Computed values

Ga2CS (No. 160); SevenNet-l3i5+D3(BJ) (machine-learned potential); lowest optical phonon frequency at Γ (imaginary shown as negative): 101.6 cm-1
CoZnO2 (No. 156), +0.75% biaxial strain in the (0001) plane; LDA+U (remark: not the ground state); maximum site-projected spin moment: 2.728 μB
FeCo3 (No. 65), +0.75% uniaxial strain along [001]; BLYP; net spin moment: 1.86 Bohr magnetons per atom
Hf2ZrC3 (No. 139); r²SCAN; electronic density of states near the Fermi level (within about 0.2 eV): 0.118 states/eV per atom
SiGe (No. 166), +2% biaxial strain in the (0001) plane; Tersoff (force field); E_strain: 10.27 meV/atom; average of the two in-plane principal stresses (tension taken as positive): 3.757 GPa
tetragonal platinous sulfide, +3% biaxial strain in the (100) plane; LDA (remark: without LO-TO splitting); highest Γ-point phonon frequency: 447 cm-1
RuPd2Ni3Si3 (No. 38), +3% biaxial strain in the (001) plane, other dimensions held; PBEsol; average nearest-neighbor distance: 2.355 Å; smallest first-neighbour distance of silicon: 2.284 Å; d_max from Si to its first coordination shell: 2.650 Å
AgO4I (I-42m), +2.4% biaxial strain in the (001) plane, other dimensions held; HSE06@PBE; calculated lowest direct bandgap: 2.598 eV
bunsenite (nickel monoxide); LDA (remark: not the ground state; doubtful: the cell isn't fully relaxed); mean atomic volume: 8.3 A^3/atom [measured: volume 9.08 Å³/atom (diffraction)]
VSn2S6 (No. 164), -1.5% uniaxial strain along [0001]; r²SCAN+rVV10; electronic density of states near the Fermi level (within about 0.2 eV): 0.293 states/eV per atom; spin polarisation in the vicinity of the Fermi level: 94.53 %; maximum site-projected spin moment: 1.415 μB
NbAl5 (No. 182), -1.6% uniaxial strain along [0001]; PBE; calculated E_gap: 0.00 eV
NbRuCo3Cu3 (No. 115); PBEsol; density: 9.735 g/cm^3; average nearest-neighbor distance: 2.555 Å; lattice parameter a: 3.616 Å; c lattice constant: 7.325 Å; average distance from the Ru site to its 12 nearest neighbors: 2.556 Å
InGa2Al2Sb5 (No. 44), -2% biaxial strain in the (100) plane; PBE+D3(BJ); E_strain: 7.919 meV/atom; average of the two in-plane principal stresses (tension taken as positive): -2.142 GPa
LiNbO3 (lithium metaniobate) (No. 33), +1.2% biaxial strain in the (001) plane; PBEsol; E_strain: 1.910 meV/atom; average of the two in-plane principal stresses (tension taken as positive): 2.753 GPa
Ni3PO4F3 (No. 146); r²SCAN; net spin moment: 0.00 Bohr magnetons per atom
WSe2 (tungsten(IV) selenide), freestanding sheet; PBE; hole effective mass (harmonic mean over directions): 0.443 m0; average in-plane Young's modulus of the sheet: 115.5 N/m
Na2Sn2O3 (R-3m); LDA; electron effective mass m*: 0.25 m0
Li2PdAl (No. 216); PBEsol; electronic density of states near the Fermi level (within about 0.2 eV): 0.367 states/eV per atom; ⟨vF⟩: 8.446 10⁵ m/s
InBi (indium monobismuthide) (No. 129), +1.5% biaxial strain in the (001) plane, other dimensions held; LDA (remark: doubtful: the k-mesh, or the interpolation on it, may be too coarse); ⟨vF⟩: 5.936 10⁵ m/s
ZrSi3O8 (No. 156); PBEsol; density: 2.105 g/cm^3; average nearest-neighbor distance: 1.642 Å; lattice parameter a: 5.444 Å; c lattice constant: 9.327 Å; average distance from the Zr site to its 4 nearest neighbors: 1.919 Å
Fe2CoNi (No. 47); EAM (force field); mean atomic volume: 11.4 A^3/atom
ZrW3Si4 (No. 25), +1.5% shear strain between [001] and [010]; PBEsol; calculated E_gap: 0.00 eV
LuTaO4 (lutetium orthotantalate) (No. 65); HSE06; calculated E_gap: 4.25 eV
marcasite-type RuSb2 (Pnnm); PBEsol; mean atomic volume: 21.0 A^3/atom [measured: volume 21.05 Å³/atom (diffraction)]